First-principles data

When orthorhombic ordered Hf0.5Zr0.5VRe in Imm2 (1:1 superlattice) is calculated with MS2, the near-Fermi-level density of states (DOS, window half-width ≈ 0.4 eV) is 0.610 states/eV per atom.
When orthorhombic TiPtSi2 in Pmn21 is calculated with WC, the computed band gap Eg is 0.00 eV.
When rhombohedral Cs2CdPbF6 in R-3m (2:2 superlattice) is calculated with DFT (LDA), the formation energy is -2.61 eV atom⁻¹.
We ran DFT (r2SCAN) on cubic BaZrO3 in Pm-3m and found that its D_calc is 6.176 g/cm^3, its average nearest-neighbor distance is 2.277 Å, its a-axis lattice constant is 4.205 Å and its mean bond length at the Zr site for 6-fold coordination is 2.103 Å. Measurements on it find a density of 6.26 g/cm³ (cubic, theoretical density) and a = 4.19 Å.
We ran DFT (LDA) on monoclinic ordered Sn0.5Ge0.5S0.25Se0.25Te0.5 in Pm (2:2 superlattice) (remark: doubtful: the gap is so narrow that the bands may be inverted) and found that its harmonic average of the effective mass of holes over crystal directions is 0.208 m0.
When a nanosheet of MoTe2 (parallel-stacked bilayer, Te on top of Te) is calculated with DFT-PBE, the computed lowest direct band-gap energy E_dir is 1.107 eV.
We ran DFT-PBE on trigonal CoCuAl in P3m1 and found that its near-Fermi-level density of states (DOS, window half-width ≈ 0.4 eV) is 0.824 states/eV per atom, its near-EF spin polarization is -43.86 % and its max. atomic spin moment ms is 1.136 Bohr magnetons.
When hexagonal ordered W0.5Mo0.5Ni3 in P-6m2 is calculated with EAM (force field), the V/N is 11.8 Å³ per atom.
We ran rev-vdW-DF2 on trigonal ordered W0.5Mo0.5SeTe0.5S0.5 in P3m1 (1:1 superlattice) and found that its D_calc is 7.886 g/cm^3, its average nearest-neighbor distance is 2.539 Å, its a-axis lattice constant is 3.325 Å, its lattice parameter c is 13.14 Å, its mean bond length at the Te site for 3-fold coordination is 2.715 Å and its mean bond length at the S site for 3-fold coordination is 2.440 Å.
We ran hybrid DFT (HSE06) on a nanosheet of LaLuGeI2 (2L, θ = 180°, I atop Ge) (remark: doubtful: the run may have ended in a false, metastable or unconverged electronic or spin state) and found that its IP is 4.33 eV.
We ran PET-OMat-S (machine-learned potential) on tetragonal CsSnClIBr in P4/mmm (1:1 superlattice) and found that its V/N is 42.3 Å³ per atom.
We ran DFT-PBEsol on rhombohedral Bi2AlRuO6 in R3 (1:1 superlattice) and found that its magnetic moment per atom is 0.09 μ_B/atom.
When a sheet of GaSe (two layers, parallel, Se over Se) is calculated with LDA (VWN), the computed band gap Eg is 1.47 eV.
When orthorhombic ordered GaP0.75As0.25 in Amm2 is calculated with AM05 (remark: doubtful: it includes the strain energy of another functional's geometry), the formation energy is -0.38 eV atom⁻¹.
We ran PBE+D3(BJ) on a sheet of TaS2 (two layers, turned 180°, S over Ta) and found that its work function Φ is 5.93 eV.
We ran DFT-PBEsol on rhombohedral Nb2CN in R-3m and found that its V/N is 10.8 Å³ per atom.
We ran DFT (r2SCAN) on ZnCdS2 in Pmmn (2 + 2 superlattice) and found that its V/N is 18.3 Å³ per atom.
We ran DFT (r2SCAN) on tetragonal ZrNbCN in P4/nmm (2:2 superlattice) and found that its near-Fermi-level density of states (DOS, window half-width ≈ 0.4 eV) is 0.343 states/eV per atom.
We ran PET-OMat-S (machine-learned potential) on orthorhombic TaVCN in Pmn21 (1:1 superlattice) and found that its formation energy is -0.75 eV atom⁻¹.
When cubic Laves phase YIr2 is calculated with rSCAN (remark: doubtful: it includes the strain energy of another functional's geometry), the formation energy is -0.87 eV atom⁻¹. In experiments on it, the formation enthalpy is -178 kJ/mol, or -0.616 eV per atom (give or take 0.029, by direct-synthesis calorimetry).
When NaAgCl2 in P4/mmm (1 + 1 superlattice) is calculated with DFT-PBE, the V/N is 22.7 Å³ per atom.
When tetragonal NiAuMgZn in P4/mmm (2:2 superlattice) is calculated with MACE-MPA-0 (machine-learned potential), the V/N is 15.2 Å³ per atom.
We ran PET-MAD-S 1.6 (machine-learned potential) on GaSb and found that its V/N is 28.9 Å³ per atom.
When a sheet of InS (two layers, turned 180°, S over a hollow) is calculated with rVV10, the conduction band minimum below the vacuum level is 5.18 eV.
When a nanosheet of WS2 (parallel-stacked bilayer, S on top of S) is calculated with DFT-PBE, the conduction band minimum below the vacuum level is 3.83 eV.
We ran DFT-PBEsol on InGaO3 II and found that its electron effective mass is 0.19 m0.
We ran DFT-PBEsol on CuAu-I-type GaSb0.5As0.5 (1:1 superlattice) and found that its V/N is 26.1 Å³ per atom.
When tetragonal ordered Sn0.75Si0.125Ge0.125 in P-4m2 (3:3 superlattice) is calculated with PET-MAD-S 1.6 (machine-learned potential), the formation energy is 0.07 eV atom⁻¹.
We ran vdW-DF-cx on a nanosheet of NbS2 and found that its work function Φ is 6.16 eV.
We ran DFT-PBEsol on Heusler Ni2MnIn and found that its magnetic moment per atom is 1.03 μ_B/atom. As measured, it has a saturation moment per atom of 1.1 μB.
We ran GFN1-xTB (tight binding) on trigonal ordered W0.5Mo0.5SeS in P3m1 (4:4 superlattice) and found that its V/N is 18.2 Å³ per atom.
When a nanosheet of GaTe is calculated with DFT (r2SCAN), the IP is 5.58 eV.